Simulation summary

Within r2SCAN, InGaAl₆As₆BiSb (Cm) is found to have an energy of formation of -0.40 eV per atom.
Within LDA, Zr(Ti) (8-fold site) in Ti₅Ge₃O (P6₃/mcm) (1 out of 20) is found to have a density of states within about 0.4 eV of the Fermi level of 0.595 states/eV per atom.
Within HSE06, the Ta₄GaAlC₂ (112̄0) surface (P6̄m2) (7.7 Å slab) is found to have a computed band gap of 0.00 eV.
Within r2SCAN, Ba₃AuGa (Fmmm) is found to have a lattice constant a of 7.577 Å, a lattice constant b of 10.16 Å and a lattice constant c of 18.83 Å.
Within SOGGA, V(Cu)⁰ (next to 10 Cu and 2 Rh) in RhCu₇ (Fm3̄m) (32 atoms/cell) is found to have a density of states within about 0.4 eV of the Fermi level of 0.521 states/eV per atom.
Se substituting for Ga in wolframite-type GaTaO4 (P2/c) (1 in 4) was studied in HSE06, where its computed widest gap near the Fermi level equals 1.890 eV, its computed gap between filled and empty levels equals 1.766 eV and its net spin moment of the cell equals 1 μB. As measured, undoped GaTaO4 (P2/c) has a band gap of 4.61 eV (powder, diffuse reflectance).
the ScInN₂ (010) surface (Pmc2₁) (6.1 Å slab) was studied in HSE06, where its computed smallest direct gap equals 2.720 eV.
Within HSEsol, La₅CoAu₂ (Pbam) is found to have a density of states within about 0.4 eV of the Fermi level of 0.830 states/eV per atom.
the Pd₈AgGa₂ (110) surface (C2/m) (3.8 Å slab) was studied in r2SCAN, where its surface energy equals 1.59 J/m².
Hf₃NbMo₂N₆ (R3) was studied in r2SCAN, where its density of states within about 0.4 eV of the Fermi level equals 0.270 states/eV per atom.
Within PBEsol, the (10-10) surface of NbCo2 (P63/mmc) (4.1 Å film) is found to have a net moment of 0.32 μB per atom.
Al(B) (site 3 of 5) in B₅N₃As₂ (Cm) (Al doping level: 6.67%) was studied in r2SCAN, where its lattice constant a equals 9.694 Å, its lattice constant b equals 2.920 Å, its lattice constant c equals 7.260 Å, its mean distance from the doped site to its 2 nearest neighbours equals 1.833 Å and its change in volume per atom equals 3.465 %.